First-principles data

Within r²SCAN, Ca2Sn4Se3S3 [P2/m] ((1+1) SL) is found to have a volume of 25.9 Å³ per atom. C15 TaV2 was studied in r²SCAN, where its formation energy equals -0.12 eV per atom. Al2Si2SbP [Pc] ((2+2) SL) was studied in HSE, where its density equals 3.163 g/cm³, its mean distance to the nearest neighbour equals 2.401 Å, its lattice constant a equals 9.910 Å, its lattice constant b equals 8.033 Å, its lattice constant c equals 6.933 Å and its β of the conventional cell equals 90.08 °. RbAlP [C2/m] was studied in GGA-PBEsol, where its formation energy equals -0.46 eV per atom. Within GGA-PBEsol, ZrSnSi2O8 [P2/c] ((2+2) SL) is found to have a hole mass (harmonic mean over directions) of 2.758 m_e and a median energy of the optical transitions of 9.271 eV. TlSnBi [P3m1] was studied in HSE, where its calculated band gap equals 0.00 eV. Pd2AuZn [P4/mmm] was studied in r2SCAN+rVV10 (remark: doubtful: it includes the strain energy of another functional's geometry), where its formation energy equals -0.35 eV per atom. Within HSE, MoP [Pnma] is found to have a calculated band gap of 0.00 eV. Experimentally, MoP (P-6m2) has a band gap of 0 eV (a metal, no gap). Within HSE, Sc2Ag2Cu2InGa [P-4m2] ((3+3) SL) is found to have a calculated band gap of 0.00 eV. Within WC, wurtzite ZnS [P63mc] is found to have an elastic constant C33 of 141.8 GPa, an elastic constant C44 of 29.33 GPa, a Poisson's ratio (Hill average) of 0.304, a longitudinal speed of sound in a polycrystal of 5.338 km/s, a transverse speed of sound in a polycrystal of 2.832 km/s and an elastic Debye temperature of 348.6 K. Measurements on it find a C33 of 140 GPa (single crystal, ultrasonic), a C44 of 28.6 GPa and a Poisson's ratio of 0.31 (single crystal). Measurements on ZnS (F-43m) find a transverse speed of sound of 2.78 km/s (from the shear modulus and density). Measurements on ZnS (phase not stated) find a Debye temperature of 336 K (from elastic constants extrapolated to 0 K). Measurements on ZnS (sphalerite, F-43m) find a longitudinal speed of sound of 5.38 km/s (isotropic polycrystalline average). Co2Cu2NiAg [Amm2] ((1+1) SL) was studied in EAM (force field), where its shear modulus (Hill average) equals 39.64 GPa, its Young's modulus (Hill average) equals 107.7 GPa, its highest zone-centre vibration of the computed cell equals 263.2 cm⁻¹, its Poisson's ratio (Hill average) equals 0.359, its longitudinal speed of sound in a polycrystal equals 4.450 km/s and its transverse speed of sound in a polycrystal equals 2.089 km/s. Within r²SCAN, AgPtCu2 [P2/m] ((1+1) SL) is found to have a mean distance from Pt to its 12 nearest neighbours of 2.713 Å and a mean distance from Ag to its 12 nearest neighbours of 2.713 Å. AsPTe2S4 [P1] ((1+1) SL) was studied in GGA-PBEsol, where its mean electron effective mass equals 0.32 electron masses. Cr4CoRh [F-43m] (1 + 1 superlattice) was studied in PET-OMat-S (machine-learned potential), where its shear modulus (Hill average) equals 96.70 GPa, its Young's modulus (Hill average) equals 253.8 GPa, its highest zone-centre vibration of the computed cell equals 318.4 cm⁻¹, its Poisson's ratio (Hill average) equals 0.312, its longitudinal speed of sound in a polycrystal equals 6.451 km/s and its transverse speed of sound in a polycrystal equals 3.370 km/s. TaNbS4 [P3m1] (4 + 4 superlattice) was studied in r2SCAN+D3(BJ), where its density of states within about 0.4 eV of the Fermi level equals 0.540 states/eV per atom. Ti2FeIr [Fm-3m] was studied in optPBE-vdW, where its density of states within about 0.4 eV of the Fermi level equals 0.717 states/eV per atom, its spin polarisation near the Fermi level equals 41.41 %, its largest spin moment on one atom equals 1.280 μB, its magnetocrystalline anisotropy (positive for an easy axis) equals 0.000 meV/atom, its magnetocrystalline anisotropy per volume (positive for an easy axis) equals 0.000 MJ/m³ and its orbital moment of the most magnetic element equals 0.010 μB.